## trizinc diantimonide in #12, (010)-plane biaxial strain: +1.2%
PBEsol results
volume: 24.8 Å³ per atom

## BC2V6 in #148, (0001)-plane biaxial strain: +0.5%
r2SCAN results
calculated band gap: 0.00 eV

## Ru2CoNi4 in Imm2
MACE-MPA-0 (machine-learned potential) results
bulk modulus: 228 GPa

## Zn4SnS5 in #166
r2SCAN results
density of states within about 0.2 eV of the Fermi level: 0.111 states/eV per atom

## LiLuTe2 in #166
TASK results
calculated band gap: 2.09 eV

## MgCdZnHgTe4 in #25, uniaxial strain ε = -1% along [010]
r2SCAN results
volume: 33.1 Å³ per atom

## Mo2Ni2Ge3Si in Pm
TPSS results
density of states within about 0.2 eV of the Fermi level: 0.615 states/eV per atom

## Zr6Sn3N2 in #12
PBEsol results
calculated band gap: 0.00 eV

## Zr3Pd2PtIn3 in #189
MACE-MPA-0 (machine-learned potential) results
formation energy: -0.62 eV per atom

## BaCdTiSe4 in P21/m, -1% biaxial strain in the (100) plane
r2SCAN results
longest distance from Ti to its first shell of neighbours: 2.391 Å
strain normal to the (100) plane: 0.783 %

## C18H15NO2 in P21
optB88-vdW results
hole mass (harmonic mean over directions): 5.230 m_e

## Ni4AgCu in #38
EAM (force field) results
remark: without LO-TO splitting
highest zone-center phonon: 259 cm⁻¹

## Tl2VSCl5 in #107, (001)-plane biaxial strain: +3%
HSE12 results
calculated band gap: 2.48 eV

## barium digermanide in #139
HSE06 results
remark: doubtful: it includes the strain energy of another functional's geometry
energy relative to the I41/amd structure: 226.6 meV/atom

## UCuSn in #194, +3% biaxial strain in (0001), no Poisson relaxation
r2SCAN results
magnetic moment: 1.02 μB per atom

## fluorite-type platinum dialuminide, uniaxial strain ε = +2% along [111]
r2SCAN results
volume: 17.2 Å³ per atom
experiment: unstrained PtAl2 (Fm-3m): volume 17.20 Å³/atom (diffraction)